Calculated properties

CaMgSiO4 olivine, site: Mg / r2SCAN+U, at the ground state's structure / Eu²⁺ 5d level depth below the CBM (est.): 0.69 eV
YSb2O4Cl in P4/mmm, No. 123 / r2SCAN meta-GGA / volumetric mass density: 5.73 g/cm^3 / signed distance to the hull of all other phases (positive above): 29 meV/atom / E_coh: 4.94 eV/atom
BN: monolayer hexagonal BN with 1 Al and 4 C added, and 1 B removed, structure 74b442 / PBEsol / energy relative to the starting structure: -0.33 eV
BiSCl in P-3m1 / r2SCAN+rVV10 / E_exf: 13.2 meV Å⁻²
HgInGaS4 in I-4, No. 82 / r2SCAN meta-GGA / net magnetization: 0.00 Bohr magnetons per atom
Mg2PoTe in P3m1, No. 156, (20-21) facet / r2SCAN+rVV10 (remark: perhaps lowered by a distortion) / surface energy: 0.51 J/m^2
CsRb3Zn2O4 in Cm, No. 8, species: O2 / r2SCAN meta-GGA / negative of the reaction energy for O2 uptake: 1.70 eV per molecule / first-step O2 uptake by mass: 1.4 %
Ba2AlSbO6 in R-3m, No. 166 / r2SCAN meta-GGA / net magnetization: 0.00 Bohr magnetons per atom
Y2ScO3Br3 in C2/m, No. 12 / DD-r2SCANH with spin-orbit coupling / bandgap difference (lowest direct − fundamental, DD-r2SCANH): 0.02 eV
ErNiSi2 in Cmcm / r2SCAN meta-GGA / average volume per atom: 15.8 Å³ per atom [experimental value: volume 15.99 Å³/atom (295 K, diffraction)]
SrSeCl in C2/m, No. 12 / TASK / calculated difference between the minimum direct gap and the fundamental gap with the TASK functional: 0.00 eV
cubic perovskite RbMgH3 / HSE06 hybrid DFT / calculated band gap Eg: 3.24 eV